cubic InBi (indium bismuthide) (#225) by DFT-PBE (remark: without LO-TO splitting) -> highest Γ-point phonon frequency 85 cm⁻¹
orthorhombic HfZr2N3 (#65) by DFT-PBE (remark: doubtful: it includes the strain energy of another functional's geometry) -> formation energy from the elements -1.78 eV atom⁻¹
monoclinic CO2 (carbon dioxide) (#15) by optB88-vdW -> atomic volume 7.8 A^3/atom [experiment: CO2 (Pa-3): volume 14.82 Å³/atom (150 K, diffraction)]
tetragonal Sb2Sr2CaFe2O8 (#139) by LDA+U -> theoretical band gap 0.00 eV
Pb2ZrSnO6 (P4/mmm), on the lattice of Pb2TiSnO6 by DFT-PBEsol (remark: doubtful) -> electron band mass 0.26 m₀
trigonal ordered W0.25Mo0.75S1.75Te0.25 (#156), ε_biax = -2% in the (0001) plane by PBE+D3(BJ) -> atomic volume 17.5 A^3/atom
tetragonal AgCu2AuSn2 (#107), at 1.5 GPa by DFT-PBEsol -> atomic volume 17.5 A^3/atom
monoclinic Sc4AlGaN6 (#12), +2.4% biaxial strain parallel to (001), zero out-of-plane strain by PBEsol0 -> theoretical band gap 2.40 eV
orthorhombic MgSnSeTe (#46) by DFT-r2SCAN -> formation energy from the elements -0.64 eV atom⁻¹
rhombohedral Pb6ZnSe7 (#166) by DFT-PBEsol -> formation energy from the elements -0.50 eV atom⁻¹
MoSeTe (P3m1), P3m1 order with 14% unlike pairs by rev-vdW-DF2 -> density 7.284 g/cm^3, ⟨d_NN⟩ 2.612 Å, lattice parameter a 3.425 Å, c 27.16 Å
monoclinic ordered TlSn0.5Ge0.5Cl3 (#6) by MS2 -> hole eff. mass (directional harmonic avg.) 1.091 m₀
tetragonal Ba2ZrSnO6 (#123), ε_biax = +1.2% in the (110) plane by HSE06@PBE -> theoretical smallest valence-to-conduction band gap at the same k-point 5.235 eV [experiment: unstrained BaZr0.5Sn0.5O3 (alloy, Pm-3m): band gap 4.2 eV (UV-vis diffuse reflectance at room temperature)]
orthorhombic GeTiO4 (#65) by SCAN -> atomic volume 9.9 A^3/atom
Li3LaBi2 (P-3m1), +1% biaxial strain in the (0001) plane by RPBE -> strain energy per atom 1.247 meV per atom, mean in-plane stress σ_∥ (positive = tensile) 0.766 GPa
tetragonal LuYAl2O6 (#123), at 4 GPa by DFT-PBE -> atomic volume 9.9 A^3/atom
CoNi2Si6 (I4/mmm) by DFT-PBE -> electronic density of states near the Fermi level (within about 0.2 eV) 0.167 states/eV per atom
hexagonal diamond (carbon), at 6 GPa by PET-MAD-S 1.6+D3(BJ) (machine-learned potential) -> atomic volume 5.5 A^3/atom [experiment: C (P63/mmc) at ambient pressure: volume 5.56 Å³/atom (diffraction)]
ZnTe (F-43m) by Stillinger-Weber (force field) -> atomic volume 28.4 A^3/atom [experiment: volume 28.08 Å³/atom (diffraction)]
monoclinic nickel tungstate, FM ordering by DFT (LDA) -> total magnetic moment per atom 0.33 μ_B/atom
In4GaAs2P3 (I-4m2) by DFT-PBE -> formation energy from the elements -0.26 eV atom⁻¹
orthorhombic ordered W0.5Mo0.5N (#25) by DFT (LDA) -> mean carrier speed at the Fermi energy 5.255 10⁵ m/s
SnS2 (tin disulfide), free-standing 2D crystal by DFT-PBEsol -> min. optical phonon freq. at Γ (imag. as negative) 192.9 cm⁻¹
PtSe2 (platinum diselenide), free-standing 2D crystal, with the lattice vectors of ZrSe2 by CHGNet 0.3.0 (machine-learned potential) -> min. optical phonon freq. at Γ (imag. as negative) 94.80 cm⁻¹